- Cd4SSeTe2 [Pm], at 1 GPa: MACE-MPA-0 (machine-learned potential) mean atomic volume 31.3 Å³ per atom
- yttrium orthoaluminate (YAlO3) [R32], at 4 GPa: MACE-MPA-0 (machine-learned potential) mean atomic volume 11.5 Å³ per atom; vs measured: YAlO3 (P63/mmc) at ambient pressure: volume 12.34 Å³/atom (diffraction)